Computed values

Within EAM (force field), AlTi3Cu4 (Im-3m) (remark: without LO-TO splitting) is found to have a highest phonon wavenumber at q = 0 (without LO–TO splitting) of 290 1/cm.

Within MACE-MPA-0 (machine-learned potential), Mo2ZrHfC4 (C2/m) (ε_biax = -1.6% in the (001) plane) is found to have an average volume per atom of 11 Å³/atom.

A sheet of BN (+0.8% biaxial strain in its plane) was studied in GFN1-xTB (tight binding) (remark: without LO-TO splitting), where its highest phonon wavenumber at q = 0 (without LO–TO splitting) equals 1207 1/cm.

B1 silver monochloride (ε_biax = +3% in the (110) plane) was studied in vdW-DF, where its elastic strain energy equals 4.142 meV/atom and its average in-plane stress (tensile positive) equals 0.920 GPa.

Na6AsPO8 (P23) (at a pressure of 7.5 GPa) was studied in HSE06@PBE, where its calculated E_gap equals 5.8 eV.

SnMg2SiO6 (R3) was studied in r2SCAN (remark: without LO-TO splitting), where its highest phonon wavenumber at q = 0 (without LO–TO splitting) equals 714 1/cm.

O3-ScNaO2 (-1.2% uniaxial deformation along [0001]) was studied in PBE, where its lattice parameter a equals 3.189 Å, its length of lattice vector c equals 16.23 Å, its density ρ equals 3.481 g/cm^3, its ⟨dNN⟩ equals 2.221 Å, its shortest O–neighbor distance in the first coordination shell equals 2.148 Å and its longest O bond length in the first coordination shell equals 2.148 Å. Experiment gives unstrained ScNaO2 (R-3m) a = 3.166, c = 16.27 Å (diffraction).

lead(II) titanate (PbTiO3) (Amm2) (constrained to the PbZrO3 lattice) was studied in LDA, where its calculated E_gap equals 2.4 eV.

hcp columbium was studied in CHGNet 0.3.0 (machine-learned potential) (remark: doubtful: it relaxed to a cell whose proportions differ from the given one's by over 8%), where its average volume per atom equals 19 Å³/atom. Measurements on Nb (Im-3m) find a volume of 18.07 Å³/atom (diffraction).

Within PET-MAD-S 1.6 (machine-learned potential), t-zirconium(IV) oxide (+3% uniaxial deformation along [110]) is found to have an average volume per atom of 12 Å³/atom. In the lab, unstrained ZrO2 (P42/nmc) shows a volume of 11.13 Å³/atom (diffraction).

sodalite-type magnesium monoxide was studied in PBE, where its lowest zone-centre optic mode frequency (negative when imaginary) equals 191.9 1/cm, its average electronic part of the relative permittivity equals 2.596, its static refractive index n(0) averaged over directions equals 1.611 and its optical birefringence (extraordinary minus ordinary) equals 0.000. Experiment gives MgO (Fm-3m) an electronic permittivity of 3.01 (single crystal, two-oscillator Lorentz fit, IR reflectance dispersion analysis) and a refractive index of 1.7 (infrared material).

SnTiSrBaO6 (P42/mmc) was studied in MACE-MPA-0 (machine-learned potential) (remark: doubtful: the cells may differ in a second way, such as a distortion that only some of them made, so their differences needn't come from the stated change), where its total-energy difference E − E(ordered I-4) equals -2.419 meV/atom.

GaScMgO4 (R3m) (+1% uniaxial deformation along [0001]) was studied in MACE-MPA-0+D3(BJ) (machine-learned potential), where its elastic strain energy equals 0.627 meV/atom and its uniaxial tensile stress (negative in compression) equals 1.774 GPa.

copper monoxide (CuO) (P63/mmc) (at a pressure of 2 GPa) was studied in PBE+D3(BJ), where its average volume per atom equals 12 Å³/atom. In the lab, CuO (C2/c) at ambient pressure shows a volume of 9.85 Å³/atom (diffraction).

Within PBEsol, a nanosheet of SnZrS2Se2 (uniaxially strained by -2% along a shortest lattice vector) is found to have an in-plane strain perpendicular to the loading direction of 0.500 %.

Within PBE, CuIr2 (I4/mcm) (constrained to the Co2Cu lattice) is found to have a density of states within about 0.2 eV of the Fermi energy of 1.256 states/eV per atom.

Within LDA, a nanosheet of ZrPtS4 is found to have an ionization potential of 6.2 eV.

Within optB88-vdW, TiSnS2Te2 (Pm) (constrained to the SnGeS2Te2 lattice) is found to have a density of states within about 0.2 eV of the Fermi energy of 0.441 states/eV per atom.

Within PBEsol, InAg (P-6m2) is found to have a formation energy per atom of 0.0 eV atom⁻¹.

YInAlN3 (I4mm) (at 10 GPa) was studied in PBEsol, where its lattice parameter a equals 3.236 Å, its length of lattice vector c equals 13.12 Å, its density ρ equals 6.592 g/cm^3, its ⟨dNN⟩ equals 2.071 Å, its shortest In–neighbor distance in the first coordination shell equals 2.109 Å and its longest In bond length in the first coordination shell equals 2.412 Å.

Within PBE, Co6MgGe3Si3 (P-6m2) (at a pressure of 1.5 GPa) is found to have an average volume per atom of 12 Å³/atom.

Within PBEsol, ordered W0.5Mo0.5Si2 (P2) (under uniaxial strain of +4.5% in the [100] direction, other dimensions fixed) is found to have a ⟨dNN⟩ of 2.566 Å, a shortest Si–neighbor distance in the first coordination shell of 2.554 Å and a longest Si bond length in the first coordination shell of 2.757 Å.

InGaSb2 (C222) was studied in PBEsol, where its density of states within about 0.4 eV of the Fermi energy equals 0.407 states/eV per atom.

A nanosheet of vanadium(IV) selenide (VSe2) (uniaxially strained by +1.5% along a shortest lattice vector) was studied in PBE, where its density of states within about 0.2 eV of the Fermi energy equals 0.474 states/eV per atom, its spin polarization near the Fermi level equals -7.14 %, its maximum spin magnetic moment on a single atom equals 0.768 μB, its elastic strain energy equals 1.196 meV/atom and its uniaxial stress (tension positive) equals 0.951 N/m.